Computed values

At the r2SCAN level, Zr$_2$CoCu intermetallic (P2$_1$/m, no. 11) shows an average partial charge on zirconium by Bader partitioning of 1.38 e, an average partial charge on cobalt by Bader partitioning of -1.51 e and an average partial charge on copper by Bader partitioning of -1.24 e.
At the r2SCAN level, the calcium palladium silicide CaPd$_4$Si$_{12}$ (Im$\bar{3}$, no. 204) shows a reflectance at a wavelength of 450 nm of 55 %, a reflectance at a wavelength of 550 nm of 57 %, a reflectance at a wavelength of 633 nm of 54 % and a reflectance at a wavelength of 650 nm of 53 %.
At the r2SCAN level, Zr2ZnAs (Amm2) shows a mean Bader basin volume V$_{Bader}$ of Zr of 16.2 Å³, a mean Bader basin volume V$_{Bader}$ of Zn of 18.5 Å³ and a mean Bader basin volume V$_{Bader}$ of As of 23.4 Å³.
At the r2SCAN level, the barium magnesium zinc germanide BaMg$_2$ZnGe (I4mm, no. 107) shows an imaginary part of the interband dielectric function at 3 eV of 11 and an imaginary part of the interband dielectric function at 5 eV of 5.1.
According to r2SCAN, YNiGa$_2$ intermetallic (Cmcm, no. 63) has a V/N of 17 A^3/atom. As measured, it has a volume of 17.18 Å³/atom (diffraction).
According to r2SCAN+U shifted to the HSE06 gap, Li2YbVF8 (I-4) has a long-wavelength limit of the optical refractive index n$_∞$ of 1.52, an electronic contribution to the dielectric constant of 2.31, a n(589 nm) of 1.53, a Δn(λ → ∞) of 0.027, a Δn at 589 nm of 0.032 and a constringence of 52.
At the r2SCAN level, HfZrCSe (P6$_3$mc, no. 186) shows an imaginary part of the interband dielectric function at 0.5 eV of 40, an imaginary part of the interband dielectric function at 0.75 eV of 32, an imaginary part of the interband dielectric function at 1 eV of 32, an imaginary part of the interband dielectric function at 1.25 eV of 28, an imaginary part of the interband dielectric function at 1.5 eV of 23 and an imaginary part of the interband dielectric function at 2 eV of 11.
According to r2SCAN, BaAg$_3$Sn$_2$ intermetallic (C2/m, no. 12) has a ħω_p of 3.60 eV, an rms Fermi velocity ⟨v_F²⟩^(1/2) of 5.02 ×10⁵ m/s, a ρλ of 20.8 ×10⁻¹⁶ Ω m², a min. plasma freq. of 2.45 eV, a largest intraband plasma frequency of 4.87 eV and a resistivity–mean free path product along the best axis of 12.2 ×10⁻¹⁶ Ω m².
According to r2SCAN, the palladium indium arsenide Pd$_8$In$_2$As (P4/mmm, no. 123) has a reflectance at a wavelength of 450 nm of 56 %, a reflectance at a wavelength of 550 nm of 65 %, a reflectance at a wavelength of 633 nm of 67 % and a reflectance at a wavelength of 650 nm of 67 %.
According to r2SCAN, the lithium plutonium nitride LiPuN$_2$ (I4$_1$/amd, no. 141) has an absolute value of the spin moment μ$_S$ at the Pu site (SOC included) of 2.75 μB, an absolute value of the spin moment μ$_S$ at the N site (SOC included) of 0.19 μB and a total spin moment M$_{spin}$ with spin–orbit coupling (SOC) of 2.83 μB per formula unit.
According to r2SCAN+rVV10, C$_{16}$H$_{14}$N$_4$O (P2$_1$, no. 4) has an effective mass of electrons of 4.40 mₑ.
At the r2SCAN+rVV10 level, the sodium indium bromide NaInBr$_4$ (P2$_1$2$_1$2$_1$, no. 19) shows a compression modulus of 14 GPa.
At the r2SCAN+rVV10 level, the lithium copper hafnium telluride Li$_2$Cu$_2$HfTe$_4$ (C2/m, no. 12) shows an imaginary part of the interband dielectric function at 3 eV of 5.8 and an imaginary part of the interband dielectric function at 5 eV of 10.
At the r2SCAN level, Zr$_2$Cu intermetallic (C2/m, no. 12) shows a width of the hyperbolic region of 0.00 eV and a mean interband ε″ (800–2500 nm) of 46.
At the r2SCAN level, the scandium cobalt antimonide Sc$_6$CoSb$_2$ (P$\bar{6}$2m, no. 189) shows an absolute value of the spin moment μ$_S$ at the Co site (SOC included) of 1.08 μB and a total spin moment M$_{spin}$ with spin–orbit coupling (SOC) of 3.32 μB per formula unit.
At the r2SCAN level, EuTaO4 (C2/c) shows a stiffness matrix element C$_{44}$ of 64.6 GPa, a stiffness matrix element C$_{55}$ of 83.1 GPa, a stiffness matrix element C$_{66}$ of 64.6 GPa, a stiffness matrix element C$_{15}$ of 13.7 GPa, a stiffness matrix element C$_{25}$ of -2.5 GPa and a stiffness matrix element C$_{35}$ of -23.1 GPa.